Calculated properties

Compound & Symmetry & Method & G$_{VRH}$ [GPa] & E$_{VRH}$ [GPa] & Elastic stiffness coefficient c$_{11}$ [GPa] & Elastic stiffness coefficient c$_{12}$ [GPa] & Elastic stiffness coefficient c$_{13}$ [GPa] & Elastic stiffness coefficient c$_{33}$ [GPa] & experimental value \\
\hline
indium monoarsenide & #194 & SevenNet-l3i5 (machine-learned potential) & 8.37 & 23.97 & 68.66 & 53.17 & 48.42 & 92.46 & InAs (F-43m): shear modulus = 29.5 GPa (isotropic average of measured elastic constants), Young's modulus = 74 GPa \\